compound; space group; case; experiment; theory; remark; volume [Å³/atom]
Ni7 Pt5; Cm; -; -; SevenNet-0 (machine-learned potential); -; 12.9
Hf6 N1 O1; P-3; -; -; r2SCAN meta-GGA; -; 17.2
Hg1 Mg3 S3 Te1; P3m1; -; -; r2SCAN meta-GGA; -; 26.0
Ag1 Al8 Ir1 Pt4; P2/m; -; -; rev-vdW-DF2; -; 15.7
C48H26N20; P-1; -; volume 10.90 Å³/atom (200 K, diffraction); rVV10; -; 10.6
Cu6 Ge1 Mg1; P4/mmm; -; -; r2SCAN meta-GGA; -; 12.6
C3 Ta2 W2; C2/m; -; -; DFT (PBEsol); -; 11.6
Ru2Ni3Al3Si2; Amm2; +3% biaxial strain in the (001) plane; -; r2SCAN+rVV10+SOC; -; 12.3
ordered Ba0.25Sr0.75O; Pm-3m; -; -; r2SCAN meta-GGA; -; 18.3
Al1 As2 Ga1 In2 P2; Ima2; -; -; r2SCAN meta-GGA; -; 24.2
Ag2 Ca1 Si2; I4/mmm; biaxially strained by +2.4% in the (100) plane; -; r2SCAN meta-GGA; -; 19.6
TaW4MoN6; P-6m2; -; -; PET-MAD-S 1.6 (machine-learned potential); -; 10.2
Hf1 Mo3 N6 W2; P3m1; -; -; DFT (PBEsol); -; 10.1
F4 H1 Li5; R-3m; -; -; HSE06 hybrid DFT; -; 8.1
C1 Co1 Mn1 Si2 Y2; Cm; uniaxial strain ∥ [001]: -3%; -; DFT (PBEsol); -; 14.8
Li1 O6 Ra2 Re1; Fm-3m; -; -; r2SCAN meta-GGA; -; 14.2
Ni12In3Sn; P4/mmm; -; -; HSE06 hybrid DFT; doubtful; 12.9
chromium diarsenide; Pnn2; under an applied pressure of 5 GPa; -; DFT (PBEsol); -; 16.2
As1 K1 Sn1; P6_3mc; biaxially strained by +2% in the (10-10) plane; unstrained As1 K1 Sn1 (P63mc): volume 31.13 Å³/atom (diffraction); r2SCAN meta-GGA; -; 32.6
Ir1 Mg1 Rh1 Zr1; P-42m; -; -; r2SCAN meta-GGA; -; 16.2
Bi1 F6 N1 S2; Cmmm; -; -; r2SCAN+D3(BJ); doubtful: two programs disagree under rev-vdW-DF2; 16.8
Ag3 Al4 Mg2 Pd1; P1; uniaxial strain ∥ [100]: +0.8%; -; DFT (PBEsol); -; 16.9
Bi4 In1 Se7; P-3m1; -; -; rVV10; -; 29.4
ordered Ge0.2Si0.8; I4_1/amd; -; -; DFT-LDA; -; 20.2